DFT results

Within r2SCAN+rVV10, ScCrTaO7 in P1 is found to have a calculated smallest direct gap of 2.25 eV.
Within r2SCAN+U, CuFeSc2O5 in Pmn21 is found to have a calculated smallest direct gap of 1.25 eV.
Ag5TiS4 in P-1 was studied in r2SCAN+rVV10, where its calculated smallest direct gap equals 0.40 eV.
Li4Mg2CdNb2S9 in C2/m, no. 12 was studied in DFT-r2SCAN, where its calculated smallest direct gap equals 0.40 eV.
Within DFT-HSE06, TiTcO4 in P-42_1m, no. 113 is found to have a calculated smallest direct gap of 2.28 eV.
Sc2Te2S in R-3m, no. 166 was studied in r2SCAN+rVV10, where its calculated smallest direct gap equals 1.05 eV.
Within DFT-HSE06, NiAs-type MgTe is found to have a calculated smallest direct gap of 2.82 eV. Experimentally, MgTe (F-43m) has a band gap of 3.6 eV.
Within DFT-HSE06, FeCN3H6S2 in C2/c, no. 15 is found to have a calculated smallest direct gap of 3.06 eV.
Within DFT-HSE06, CsCd4Fe5S12 in P1, no. 1 is found to have a calculated smallest direct gap of 2.16 eV.
chalcopyrite NaPN2 in I-42d, no. 122 was studied in DFT-HSE06, where its calculated smallest direct gap equals 6.32 eV.
Within r2SCAN+rVV10, Hf2S5 in Cmcm is found to have a calculated smallest direct gap of 1.32 eV.
Within DFT-r2SCAN, Zr2RuO6 in Pbcn is found to have a calculated smallest direct gap of 0.37 eV.
Within r2SCAN+rVV10, KFeSeS in Cc, no. 9 is found to have a calculated smallest direct gap of 1.32 eV.
Within DFT-HSE06, BiVTcO6 in P1, no. 1 is found to have a calculated smallest direct gap of 2.70 eV, a density of 5.66 g/cc and a formation energy ΔE_cp relative to the most competing phases of 135 meV atom⁻¹.
Within DFT-HSE06, TiGeO3 in R-3 is found to have a calculated smallest direct gap of 2.40 eV and a calculated band gap including spin-orbit coupling of 1.91 eV.
NaZr2TiSe6 in P-31m, no. 162 was studied in DFT-r2SCAN, where its calculated smallest direct gap equals 0.40 eV and its calculated band gap including spin-orbit coupling equals 0.12 eV.
Within DFT-r2SCAN, Cs2Ag2HgAs2 in C2/m, no. 12 is found to have a calculated smallest direct gap of 1.85 eV.
cubic Cs2AgInCl6 was studied in HSEsol, where its calculated smallest direct gap equals 2.33 eV, its calculated band gap including spin-orbit coupling equals 2.31 eV, its density equals 4.14 g/cc and its formation energy ΔE_cp relative to the most competing phases equals -12 meV atom⁻¹.
Within DFT-HSE06, Sc2CHF in P-3m1, no. 164 is found to have a calculated smallest direct gap of 1.96 eV.
Within DFT-HSE06, ordered Zr0.5Ti0.5O2 in P2/c, no. 13 is found to have a calculated smallest direct gap of 4.43 eV. Experiment gives Zr0.5Ti0.5O2 (alloy, Pbcn) a band gap of 3.65 eV (diffuse reflectance at room temperature).
YTiNbMo2O12 in Cm, no. 8 was studied in DFT-HSE06, where its calculated smallest direct gap equals 3.89 eV.
Within DFT-HSE06, Cs2FeVS4 in F222, no. 22 is found to have a calculated smallest direct gap of 1.42 eV.
Within r2SCANh, Li2FeO3 in C2/m, no. 12 is found to have a calculated smallest direct gap of 2.19 eV, a density of 3.85 g/cc and a formation energy ΔE_cp relative to the most competing phases of -2 meV atom⁻¹.
Within DFT-r2SCAN, LaYGa2O6 in C2, no. 5 is found to have a calculated smallest direct gap of 3.99 eV.